First-principles data

Pb4SnSe2Te3 (100) (I4mm), film 6.7 angstroms in thickness
functional: WC
computed band gap: 0.30 eV

MnFePtNi3 (110) (P4mm), film 3.7 angstroms in thickness
functional: PBEsol+DMFT
computed band gap: 0.00 eV

CaBiO2I (Cmcm)
functional: r2SCAN50
computed band gap: 6.33 eV

LaPdZnGe2 (100) (I-4m2), film 6.3 angstroms in thickness
functional: GGA-PBEsol
computed band gap: 0.00 eV

Ti2SnPtSe8 (C2/m), 2D sheet, 2 monolayers
functional: HISS
computed band gap: 0.90 eV

HfZr2N (11-20) (R-3m), film 6.4 angstroms in thickness
functional: GGA-PBEsol
computed band gap: 0.00 eV

RhCo (P-3m1)
functional: HSE06
computed band gap: 0.00 eV

Cs2CaI4 (100) (I4/mmm), film 15.1 angstroms in thickness
functional: r2SCAN+D3(BJ)
computed band gap: 4.16 eV

RhCoPt2 (11-20) (R-3m), film 9.4 angstroms in thickness
functional: HSE06
computed band gap: 0.00 eV

Ta2VFe (110) (Fm-3m), film 6.5 angstroms in thickness
functional: HISS
computed band gap: 0.00 eV

La2GaAl2Ge (P-6m2)
functional: GGA-PBEsol
computed band gap: 0.00 eV

ordered W0.5Mo0.5S2 (Cmm2), 2D sheet, 2 monolayers
functional: r2SCAN+D3(BJ)
computed band gap: 1.39 eV
experimental value: W0.5Mo0.5S2 (alloy, P63/mmc): band gap 2.2 eV (1 layer, 300 K, scanning tunnelling spectroscopy)

ordered In0.125Ga0.375Al0.5Sb0.5As0.5 (P1)
functional: HSE06
computed band gap: 0.83 eV

CaPdNiP2 (100) (I-4m2), film 6.0 angstroms in thickness
functional: LDA
computed band gap: 0.00 eV

SnZrBr6 (C2/m), 2D sheet, 1-layer-thick film
functional: HISS+SOC
computed band gap: 3.02 eV

NbAl (P4/nmm)
functional: GGA-PBEsol
computed band gap: 0.00 eV

NaLiS2 (I-4m2)
functional: vdW-DF3-opt1
computed band gap: 1.28 eV

NbPt2Se3Te3 (Cm)
functional: HSE06
computed band gap: 0.00 eV

ordered Mg0.8Hg0.2Se0.2Te0.8 (I-4)
functional: HSE06
computed band gap: 2.47 eV

Ga4BP4Sb, film, in (11-20) orientation,, approximately 8 Å thick, indexed in the ordered unit cell, with N on the outermost P sites
functional: HSE06
computed band gap: 0.90 eV

LiAg4Zn4 (I4/mmm)
functional: HSE06
computed band gap: 0.00 eV

Cu4As (101) (I4/m), film 9.3 angstroms in thickness
functional: rev-vdW-DF2
computed band gap: 0.00 eV

Co3Si (I4/mmm)
functional: EV93
computed band gap: 0.00 eV
experimental value: Co3Si (phase not stated): band gap 0 eV (metallic, no gap)

LiAg2ScBi2 (C2/m)
functional: LDA
computed band gap: 0.00 eV